formula; symmetry; system; theory; remark; result; measured
tetragonal Fe2CdSi; P4/mmm; -; PBEsol; -; formation energy from the elements -0.1 eV/atom; -
hexagonal dilithium disulfide; P6_3/mmc; -; TPSS; -; calculated energy band gap 1.3 eV; -
tetragonal indium monoantimonide; P4_2/mnm; -; r2SCAN; -; "lattice parameter a 8.004 angstrom; unit cell dimension c 4.646 angstrom; crystallographic density Dx 5.279 g/cm^3; mean nearest-neighbor separation 2.825 angstrom"; InSb (cubic, F-43m): density = 5.775 g/cm³ (300 K)
monoclinic Fe3CoPt2; P2/m; -2.4% biaxial strain in the (010) plane; PBEsol; doubtful; E(ε) − E(0) 18.09 meV atom⁻¹; -
tetragonal MgCoIr2B; P4/mmm; -; r2SCAN; -; "crystallographic density Dx 12.48 g/cm^3; mean nearest-neighbor separation 2.143 angstrom; lattice parameter a 4.070 angstrom; unit cell dimension c 3.844 angstrom; average distance from the Ir site to its 2 nearest neighbors 2.035 angstrom"; -
rhombohedral Au3NbSe3Te; R3m; -; HSE06+BSE; -; median energy of optical transitions 4.355 eV; -
Sc2Pd9Ga; P4/mmm; -; r2SCAN; -; "crystallographic density Dx 10.07 g/cm^3; mean nearest-neighbor separation 2.767 angstrom; lattice parameter a 3.963 angstrom; unit cell dimension c 11.73 angstrom; average distance from the Pd site to its 12 nearest neighbors 2.790 angstrom"; -
orthorhombic iron diboride; Pmmn; -; r2SCAN; -; "lattice parameter a 2.769 angstrom; b 4.389 angstrom; unit cell dimension c 3.742 angstrom; crystallographic density Dx 5.657 g/cm^3; mean nearest-neighbor separation 1.876 angstrom"; -
α-tungstic oxide; P4/ncc; -0.75% uniaxial strain along [001]; WC; -; me* 0.24 m_0; unstrained WO3 (P21/c): electron mass = 0.9 m_e (298 K, approximate value)
monoclinic Na2AlCoO4; P2/m; -; r2SCAN; -; average volume per atom 9 Å³ per atom; -
tetragonal Zr3SiO8; I-42m; -; HSE06; -; me* 1.38 m_0; -
monoclinic C8H6N2S6; P2_1/c; at 1.5 GPa; r2SCAN+D3(BJ); -; "maximum distance from C to its first-shell neighbors 1.445 angstrom; change in cell volume -8.845 %"; -
Ni5Si; Pmmn; spins ferromagnetic; r2SCAN; -; "DOS within ~0.4 eV of EF 0.902 states/eV per atom; spin polarisation of the electronic states near the Fermi level -38.00 %; max. atomic spin moment ms 0.447 μB"; -
trigonal InGa4AlN6; P3; -0.5% uniaxial strain along [0001]; HSE06; -; calculated energy band gap 3.0 eV; -
YBa2Au3O6; P4/mmm; on the lattice of YBa2Cu3O6; r2SCAN; -; "mean nearest-neighbor separation 2.113 angstrom; average distance from the Au site to the atoms in its nearest-neighbour shell 1.944 angstrom"; -
tetragonal Y2Sb; P4/nmm; -; HSE06; without LO-TO splitting; highest phonon wavenumber at q = 0 (without LO–TO splitting) 195 cm^-1; -
tetragonal Sr2BaPBi; P4/mmm; -; TM; -; average volume per atom 40 Å³ per atom; -
hexagonal NiZn2In; P6_3/mmc; -; PET-OMat-S (machine-learned potential); -; formation energy from the elements -0.1 eV/atom; -
tetragonal Pt6CdAl; P4/mmm; on the lattice of Pt6InAl; HSEsol; -; DOS within ~0.2 eV of EF 0.549 states/eV per atom; -
PbSnHgTe3; Imm2; -; PBEsol; -; calculated energy band gap 0.0 eV; -
hexagonal Zr3N; P6_322; on the lattice of Zr3O; r2SCAN; -; "VRH shear modulus G 67.89 GPa; Young's modulus E in the Hill approximation 177.2 GPa; single-crystal elastic constant C11 240.8 GPa; single-crystal elastic constant C12 118.8 GPa; single-crystal elastic constant C13 94.71 GPa; single-crystal elastic constant C33 263.5 GPa"; -
Nb2SSeTe2; P3m1; P3m1 order with 4% unlike pairs; rev-vdW-DF2; -; average volume per atom 24 Å³ per atom; -
monoclinic Sn2ZnO2Cl2; C2/m; -; HSE06+BSE; -; n_BSE(589 nm) 2.439; -
marinite Li2CoS2O8; -; -; PBE+U; -; "lattice parameter a 5.020 angstrom; b 8.176 angstrom; unit cell dimension c 8.901 angstrom; conventional unit-cell parameter β 121.3 degrees"; a = 4.979, b = 8.111, c = 8.783 Å (powder diffraction, on the paper's own axes)
orthorhombic Cu2ZnPbS2Se2; Fmm2; -; r2SCAN+SOC; -; average volume per atom 22 Å³ per atom; -
tetragonal In3Ga2As5; P4/mmm; on the lattice of In3Ga2Sb5; PBEsol; doubtful; DOS within ~0.2 eV of EF 0.398 states/eV per atom; -
monoclinic C8H12; C2/c; at 6 GPa; HSE06+D3(BJ); -; "calculated min. direct gap 7.347 eV; hole effective mass (harmonic mean over directions) 4.168 m_0"; -
trigonal MoSn2SSe5; P3m1; -; rev-vdW-DF2; -; DOS within ~0.2 eV of EF 0.318 states/eV per atom; -
cubic BeHg3S4; P-43m; at 1 GPa; PBEsol; -; me* 0.09 m_0; -
rhombohedral Rb2Au6SnGe; R3m; -; PBEsol; -; "reflectivity R(λ = 589 nm) 44.21 %; refractive index at 589 nm 2.914; optical constant k at λ = 589 nm 2.361; optical constant k at λ = 193 nm 1.438"; -
monoclinic Zr2V6SiGe3; C2; -; PBEsol; -; formation energy from the elements -0.3 eV/atom; -
monoclinic HfPt2Se6; C2/m; -; mTASK; -; calculated energy band gap 1.1 eV; -